Computed values

Within SevenNet-0 (machine-learned potential), TiV₃O₈ (#10) is found to have a lowest optical phonon at the zone centre (negative if imaginary) of -102.8 cm⁻¹.
Within PBEsol, Cd5HgSe6 (Cm) (+1.2% uniaxial strain along [100]) is found to have a lattice constant a of 16.13 Å, a lattice constant b of 4.303 Å, a lattice constant c of 10.21 Å, a density of 6.010 g/cm³, a mean distance to the nearest neighbour of 2.640 Å and a shortest distance from Se to its first shell of neighbours of 2.637 Å.
Na₂PbO₂ (sodium plumbite) (#15) (in the unit cell of Ag₂PbO₂) was studied in r²SCAN (remark: doubtful), where its hole mass (harmonic mean over directions) equals 1.564 m_e.
CaCo2O4 (Cmcm) was studied in LDA, where its density equals 5.838 g/cm³, its mean distance to the nearest neighbour equals 1.921 Å, its lattice constant a equals 2.897 Å, its lattice constant b equals 9.328 Å, its lattice constant c equals 9.345 Å and its shortest distance from Co to another atom equals 1.834 Å.
ScTaC₂ (#74) was studied in PET-OMAD-S (machine-learned potential), where its bulk modulus equals 234 GPa.
Within PW91, w-aluminium nitride (in the unit cell of GaN) is found to have a calculated band gap of 3.29 eV. When unstrained AlN (wurtzite, P63mc) is measured, the band gap is 6.2 eV (298 K).
Hf₃Ti₄N₇ (#166) (at 16 GPa) was studied in PBE, where its lattice constant a equals 3.047 Å, its lattice constant c equals 52.07 Å, its density equals 9.817 g/cm³, its mean distance to the nearest neighbour equals 2.145 Å, its shortest distance from Hf to its first shell of neighbours equals 2.191 Å and its longest distance from Hf to its first shell of neighbours equals 2.208 Å.
Within GFN1-xTB (tight binding), Mo3ReS8 (Pmm2) (-0.5% uniaxial strain along [100]) is found to have a density of states within about 0.4 eV of the Fermi level of 0.242 states/eV per atom.
Within PBEsol, LiMgH₂ (#123) (at 10 GPa) is found to have a density of states within about 0.2 eV of the Fermi level of 0.203 states/eV per atom, a mean Fermi velocity of 6.632 10⁵ m/s, a shear modulus (Hill average) of 22.88 GPa, a Young's modulus (Hill average) of 61.73 GPa, an elastic constant C11 of 150.1 GPa and an elastic constant C12 of 46.68 GPa.
Within AM05, CaCdC2O6 (R-3) (remark: doubtful: it includes the strain energy of another functional's geometry) is found to have a formation energy of -1.81 eV/atom.
Within r2SCAN+D3(BJ), TaNbMo2S8 (Pm) (-2.4% uniaxial strain along [010]) is found to have a longest distance from Ta to its first shell of neighbours of 2.464 Å and a mean transverse strain of 0.428 %.
A nanosheet of V₂S₂SeTe was studied in RPBE, where its calculated band gap equals 0.00 eV.
crednerite CuMnO₂ (sheared by +5.4% between the [001] and [010] axes) was studied in HSE06 (remark: not the ground state), where its net magnetic moment equals 1.00 μB/atom.
Within PBE0@PBE, LaLuAl₂O₆ (#164) (at 3 GPa) is found to have a calculated smallest direct gap of 6.350 eV.
Within MACE-MPA-0 (machine-learned potential), MnZnO2 (I41/amd) is found to have a shear modulus (Hill average) of 57.98 GPa, a Young's modulus (Hill average) of 156.2 GPa, an elastic constant C11 of 213.4 GPa, an elastic constant C12 of 138.7 GPa, an elastic constant C13 of 147.5 GPa and an elastic constant C33 of 239.4 GPa.
Within PBE, dhcp aluminium ((0001) biaxial strain, ε = +3%) is found to have a density of states within about 0.2 eV of the Fermi level of 0.427 states/eV per atom, a mean Fermi velocity of 12.69 10⁵ m/s, an energy relative to the unstrained cell of 12.56 meV/atom and a mean in-plane stress, positive in tension of 2.892 GPa.
Within HSE06, a nanosheet of ZrWSe₄ (remark: doubtful: this k-mesh is coarse for a metal) is found to have a work function of 4.96 eV.
Within SevenNet-0 (machine-learned potential), Li₂TaNbS₆ (#146) is found to have a volume of 20.7 Å³/atom.
Ga2SeS (P3m1) (+2% uniaxial strain along [11-20], other dimensions held) was studied in PBE+D3(BJ), where its mean distance to the nearest neighbour equals 2.421 Å, its shortest distance from S to its first shell of neighbours equals 2.382 Å and its longest distance from S to its first shell of neighbours equals 2.396 Å.
Within PBE, a nanosheet of BiSb₅Te₉ (uniaxial strain of +2% in the sheet plane, transverse to the shortest primitive vector, no Poisson relaxation) is found to have a hole mass (harmonic mean over directions) of 0.855 m_e, an energy relative to the unstrained cell of 2.286 meV/atom and a uniaxial stress, positive in tension of 1.116 N/m.
cubic vanadium(IV) carbide ((001) biaxial strain, ε = +1.6%) was studied in GFN1-xTB (tight binding), where its volume equals 9.0 Å³/atom. In experiments on unstrained VC (Fm-3m), the volume is 9.14 Å³/atom (diffraction).
Within LDA, HfGeO₄ (hafnium germanate) (#65) ((001) in-plane biaxial strain of +3%, no out-of-plane cell relaxation) is found to have a mean distance to the nearest neighbour of 1.966 Å, a shortest distance from O to its first shell of neighbours of 1.945 Å and a longest distance from O to its first shell of neighbours of 2.142 Å.
Ba2HfMnO6 (P4/mmm) was studied in PBE+U, where its net magnetic moment equals 0.00 μB/atom.
ordered WS₀.₂₅Se₁.₇₅ (#6) was studied in GFN1-xTB (tight binding) (remark: doubtful), where its mean electron effective mass equals 0.58 m_e.
ordered Si₀.₅Ge₂.₅N₄ (#9) ((001) biaxial strain, ε = -1.6%) was studied in PBEsol, where its longest distance from Si to its first shell of neighbours equals 1.746 Å and its strain normal to the (001) plane equals 1.070 %.
Within RPBE, ordered Mg₀.₅Cd₀.₅Se (#160) ((101̄0) biaxial strain, ε = -0.5%) is found to have an energy relative to the unstrained cell of 0.304 meV/atom and a mean in-plane stress, positive in tension of -0.329 GPa.
Ta₂WMoS₈ (#25) (uniaxial strain ∥ [100]: +0.8%) was studied in PBE, where its density of states within about 0.4 eV of the Fermi level equals 0.405 states/eV per atom.
Within MACE-MPA-0 (machine-learned potential), PdCd2Zn (Pmm2) is found to have a formation energy of -0.22 eV/atom.
Mo₃SnS₈ (#25) ((010) biaxial strain, ε = +2.4%) was studied in PBE+D3(BJ), where its longest distance from Mo to its first shell of neighbours equals 2.475 Å and its strain normal to the (010) plane equals -1.146 %.
rutile titanium(IV) oxide ((001) biaxial strain, ε = -1%) was studied in revPBE, where its calculated band gap equals 1.85 eV. In the lab, unstrained TiO2 (rutile, P42/mnm) shows a band gap of 3.02 eV (indirect).
Within r²SCAN, Pb₂ZrSiO₆ (#38) is found to have a formation energy of -2.50 eV/atom.
Within LDA, TaMoSe₄ (#164) is found to have a density of states within about 0.4 eV of the Fermi level of 0.358 states/eV per atom.